Calculated properties

When tetragonal La8Ge5Sb (space group I-4, No. 82) is calculated with r²SCAN, the mean atomic volume is 30.2 Å³/atom.
We ran r²SCAN on La2MgPd3Ga4 (space group P-4m2) and found that its mean atomic volume is 20.3 Å³/atom.
We ran r2SCAN+U on cubic MgCoCr4O8 (space group F-43m, No. 216) and found that its mean atomic volume is 10.4 Å³/atom.
When tetragonal VCu4ZnAl2 (space group P4/mmm, No. 123) is calculated with r²SCAN, the mean atomic volume is 12.9 Å³/atom.
We ran r²SCAN on Li2InAsS4 (space group Imma) and found that its mean atomic volume is 18.3 Å³/atom.
When orthorhombic Sc2HfZr2 (space group Cmcm, No. 63) is calculated with r²SCAN, the mean atomic volume is 23.6 Å³/atom.
We ran r²SCAN on monoclinic Ni2Pt4Cu3 (space group C2/m, No. 12) and found that its mean atomic volume is 13.2 Å³/atom.
We ran r²SCAN on monoclinic AmTiO3Cl (space group C2/m, No. 12) and found that its mean atomic volume is 15.7 Å³/atom.
We ran r²SCAN on Ba2OF2 (space group Ibam) and found that its mean atomic volume is 22.1 Å³/atom.
When K2LiAl3F12 (space group R-3m) is calculated with r²SCAN, the mean atomic volume is 13.0 Å³/atom.
When monoclinic Ba2Sr3Pd2 (space group C2/m, No. 12) is calculated with r²SCAN, the mean atomic volume is 40.5 Å³/atom.
When C6H24B2CrN2 (C2/c) is measured, the volume is 8.41 Å³/atom (diffraction). When C6H24B2CrN2 (space group C2/c) is calculated with r2SCAN+rVV10, the mean atomic volume is 7.9 Å³/atom.
When monoclinic AlAsS3 (space group C2/m, No. 12) is calculated with r2SCAN+rVV10, the mean atomic volume is 23.1 Å³/atom.
When orthorhombic Sr5Ca (space group Cmmm, No. 65) is calculated with r²SCAN, the mean atomic volume is 54.3 Å³/atom.
We ran r²SCAN on rhombohedral Pd12Cu6Sb (space group R-3, No. 148) and found that its mean atomic volume is 14.2 Å³/atom.
When trigonal SbP2O6F2 (space group P-3, No. 147) is calculated with r2SCAN+rVV10, the mean atomic volume is 13.7 Å³/atom.
We ran r²SCAN on trigonal Cr2S3 (space group P-3, No. 147) and found that its mean atomic volume is 17.3 Å³/atom.
In experiments on C4H12Cl3CuN2 (C2/c), the volume is 10.12 Å³/atom (100 K, diffraction). We ran r2SCAN+rVV10 on C4H12Cl3CuN2 (space group C2/c) and found that its mean atomic volume is 9.9 Å³/atom.
We ran r2SCAN+rVV10 on FrTl3Br4 (space group Cmmm) and found that its mean atomic volume is 39.3 Å³/atom.
When tetragonal La2MgAg4Sn3 (space group P-4m2, No. 115) is calculated with r²SCAN, the mean atomic volume is 24.2 Å³/atom.
We ran r²SCAN on tetragonal Gd2TiMoO8 (space group I-4, No. 82) and found that its mean atomic volume is 12.5 Å³/atom.
When orthorhombic BaCa2Au3 (space group Cmmm, No. 65) is calculated with r²SCAN, the mean atomic volume is 26.1 Å³/atom.
When cubic CdSnBi2 (space group Fm-3m, No. 225) is calculated with r2SCAN+rVV10, the mean atomic volume is 28.0 Å³/atom.
We ran r²SCAN on Cs2U3RuO12 (space group R-3m) and found that its mean atomic volume is 18.0 Å³/atom.